compound, space group, system, lab value, functional, calculated energy gap [eV]
orthorhombic CsNaBi3, "Fmmm, no. 69", -, -, LDA, 0.00
rhombohedral CoPd3Pt3, "R3m, no. 160", constrained to the CoPd3Ni3 lattice, -, r²SCAN, 0.00
GaAl7P2As6, Pm, +1% biaxial strain in the (100) plane, -, LDA, 1.23
ZrAgSn, P-62m, -, -, WC, 0.00
monoclinic AuHg2InS4, "Cm, no. 8", -, -, r²SCAN, 0.00
rhombohedral Sc5C, "R-3m, no. 166", shear strain of +3% between the [11-20] and [1-100] directions, -, PBEsol, 0.00
tetragonal Au3Ni4Si, "P4/mmm, no. 123", under an applied pressure of 9 GPa, -, vdW-DF-cx, 0.00
monoclinic Ba2BiTaO6, -, +1% uniaxial strain parallel to [100], "Ba2BiTaO6 (R-3): band gap 3.2 eV (film, 40 nm, optical absorption)", HSE06, 3.49
Ti3Ni2Zn, P4/mmm, -, -, r²SCAN, 0.00
orthorhombic Pt6GeSi2, "Fmmm, no. 69", (001) plane strained biaxially by +1.6%, -, WC, 0.00
trigonal Sc2C (discandium carbide), "P-3m1, no. 164", -, -, PBEsol+SOC, 0.00
cubic SrPtF6, "Fm-3m, no. 225", -, -, PBEsol, 2.57